DFT results

HgPt2S3 (space group P-3m1) / r²SCAN / volume per atom 19 A^3/atom
Cd1 Cu1 Ga1 S3 (space group Cm, no. 8) / HSE06 / volume per atom 21 A^3/atom
Cu4 Ga3 Hg8 Rh1 S16 (space group C2, no. 5) / HSEsol / volume per atom 21 A^3/atom
As1 In1 S3 (space group Cmc2₁, no. 36) / optB86b-vdW / volume per atom 22 A^3/atom
La3 O1 Si2 (space group P1̄, no. 2) / r²SCAN+rVV10 / volume per atom 25 A^3/atom
spinel CoMn₂O₄ / r²SCAN / volume per atom 11 A^3/atom
Cu2 S3 Tl2 (space group Pnma, no. 62) / r²SCAN / volume per atom 22 A^3/atom
N6 Sc8 Zr1 (space group C2/m, no. 12) / r²SCAN / volume per atom 14 A^3/atom
Ba2 Fe4 Nd2 O11 (space group Cmmm, no. 65) / HSE06 / volume per atom 13 A^3/atom [expt.: Ba2 Fe4 Nd2 O11 (Pmna): volume = 12.74 Å³/atom (diffraction)]
Ruddlesden–Popper Sr₃Ti₂O₇, spin polarization neglected / r²SCAN / volume per atom 13 A^3/atom [expt.: Sr3Ti2O7 (I4/mmm): volume = 12.92 Å³/atom (diffraction)]
In4 Te3 (space group Pnnm, no. 58) / r²SCAN+rVV10 / volume per atom 32 A^3/atom [expt.: volume = 31.62 Å³/atom (diffraction)]
Gd1 I1 Se1 (space group Pmmn, no. 59) / r²SCAN / volume per atom 39 A^3/atom
GaTe (space group I4/mmm) / r²SCAN+rVV10 / volume per atom 25 A^3/atom [expt.: GaTe (C2/m): volume = 29.94 Å³/atom (diffraction)]
ordered Hf₀.₅Zr₄.₅In (space group Amm2, no. 38) / r²SCAN / volume per atom 23 A^3/atom
O8 Sb2 Zn3 (space group C2/c, no. 15) / r²SCAN / volume per atom 12 A^3/atom
HfTaV4 (space group P4/mmm) / r²SCAN / volume per atom 16 A^3/atom
Ni1 O32 Sn3 Zr12 (space group P1, no. 1) / PBE0 / volume per atom 12 A^3/atom
Cu15Ge4 (space group I-43d) / r²SCAN / volume per atom 12 A^3/atom
ordered Hf₀.₅Zr₀.₅S₃ (space group Pm, no. 6) / r²SCAN+rVV10 / volume per atom 21 A^3/atom
La3 Pt4 Zn4 (space group Immm, no. 71) / r²SCAN / volume per atom 20 A^3/atom
Ag1 Bi1 O8 W2 (space group C2/m, no. 12) / r²SCAN+rVV10 / volume per atom 13 A^3/atom
Al2 O5 Sn1 (space group Cmcm, no. 63) / r²SCAN / volume per atom 11 A^3/atom
rock-salt YP (space group Fm-3m) / r²SCAN+rVV10 / volume per atom 23 A^3/atom [expt.: volume = 22.57 Å³/atom (diffraction)]
Cd7 S8 Se8 Sn1 Zn8 (space group P1, no. 1) / r²SCAN / volume per atom 24 A^3/atom